Calculated properties

| Compound | Space group | Case | Functional | Cell volume per atom [Å³/atom] | observed |
|---|---|---|---|---|---|
| MnNi2LiO4 | P2/c, no. 13 | - | r2SCAN+U | 9 | - |
| Ir3GaSe5 | P21, no. 4 | NM calculation | r2SCAN+rVV10 | 19 | - |
| TiVCrAl | F-43m | - | r2SCAN+rVV10 | 15 | - |
| In2Ni7Si8O26 | P1, no. 1 | - | r2SCAN+U | 10 | - |
| SrEuC2O6 | Pmm2, no. 25 | - | r2SCAN | 12 | - |
| Hf2Zr3O10 | C2/m | - | r2SCAN | 11 | - |
| Cr2F5 | C2/c, no. 15 | - | r2SCAN+rVV10 | 12 | volume = 12.87 Å³/atom (diffraction) |
| Mn3LiO4 | Cmmm, no. 65 | - | r2SCAN | 10 | - |
| TaAgF9 | P1, no. 1 | - | r2SCAN | 14 | - |
| BeMn | P63/mmc, no. 194 | - | r2SCAN | 11 | - |
| V4Zr2N3 | P-421m, no. 113 | - | PBE | 12 | - |
| Mg3Tb2La3 | Pn-3m, no. 224 | - | PBE | 31 | - |
| CuNi2S4 | Fd-3m | - | r2SCAN | 16 | - |
| Si5Te8I2Br2 | P1, no. 1 | - | r2SCAN+D4 | 37 | - |
| Pd2MnNaO6 | C2/m, no. 12 | - | HSE06 | 13 | - |
| NbScMg2O6 | R3, no. 146 | - | PBE | 11 | - |
| Fe5Mn3As4 | P4mm, no. 99 | - | r2SCAN | 14 | - |
| clinopyroxene MgFeSi2O6 | C2/c | - | r2SCAN+U | 10 | - |
| Sn3Ir3Si4 | Im-3m, no. 229 | - | PBE | 18 | - |
| CrGe2O6 | P42/mnm, no. 136 | - | PBE | 10 | - |
| Ni2Sc2Lu2C5 | Pmm2, no. 25 | - | r2SCAN | 12 | - |
| NiCuSr2O4 | I4/mmm, no. 139 | - | r2SCAN+U | 13 | - |
| CuI | Pmm2 | - | vdW-DF-cx | 26 | CuI (F-43m): volume = 29.08 Å³/atom (diffraction) |
| Hf2CN4 | P21/c, no. 14 | NM calculation | r2SCAN | 12 | - |
| Mn3Cd2Te5 | R3m, no. 160 | - | r2SCAN+rVV10 | 26 | - |
| B4H4S6 | P1, no. 1 | - | r2SCAN+D4 | 18 | - |
| post-aragonite BaCO3 | - | - | PBE | 14 | BaCO3 (Pnma): volume = 15.23 Å³/atom (298 K, diffraction) |
| CrCs2O4 | Cmcm, no. 63 | - | r2SCAN | 23 | CrCs2O4 (Pnma): volume = 20.71 Å³/atom (diffraction) |
| AlCuLi4Se4 | I-42m, no. 121 | - | HSE06 | 19 | - |
| Cs3I3O7 | P1, no. 1 | - | r2SCAN+rVV10 | 23 | - |
| V2TiCrO6 | R3, no. 146 | - | r2SCAN+rVV10 | 10 | - |
| Hf3Te4S2 | P3m1 | - | r2SCAN+rVV10 | 28 | - |